DFT results

orthorhombic Na<sub>10</sub>Mn<sub>13</sub>P<sub>12</sub> (Pmm2, orthorhombic) / r2SCAN / density 3.32 g/cm³ / energy above competing phases 30 meV/atom / cohesive energy 3.33 eV/atom
triclinic Co<sub>3</sub>OF<sub>5</sub> (P1, triclinic) / PBE+U / volume 11.8 Å³/atom
CuB5S4 (No. 82) / r2SCAN, on the structure from r2SCAN / electronic permittivity in r2SCAN 8.78
KAg2TaS4 (I-42m) / r2SCAN / volume 25.1 Å³/atom
trigonal LiSnN (P3m1, trigonal) / vdW-DF-cx / magnetic moment 0.00 μB/atom
cubic CsPaTe<sub>3</sub> (Pm-3m, cubic) / r2SCAN+rVV10 / formation energy -1.14 eV/atom
orthorhombic CeIrGe (Pnma, orthorhombic) / r2SCAN / magnetic moment 0.29 μB/atom
orthorhombic iron oxyhydroxide (Pna2<sub>1</sub>, orthorhombic) / r2SCAN / formation energy -1.43 eV/atom [experimental value: FeO(OH) (goethite, Pnma): formation enthalpy -562.6 kJ/mol (298.15 K)]
orthorhombic BeGeN<sub>2</sub> (Pna2<sub>1</sub>, orthorhombic) / HSE06 / computed least direct gap 5.10 eV / density 4.99 g/cm³ / energy above competing phases -150 meV/atom [experimental value: BeGeN2 (Pmc21): band gap 4.9 eV (powder, diffuse reflectance)]
orthorhombic Tl<sub>2</sub>Mn<sub>5</sub>Se<sub>6</sub> (F222, orthorhombic) / r2SCAN / magnetic moment 0.38 μB/atom
BaFe2Si2O8 (P-3) / r2SCAN+U / largest atomic moment 3.77 μB / magnetisation 0.00 T / lead of parallel spins over the best other order -4 meV per magnetic atom
monoclinic Li<sub>4</sub>V<sub>2</sub>O<sub>7</sub> (C2/m, monoclinic) / PBE / magnetic moment 0.00 μB/atom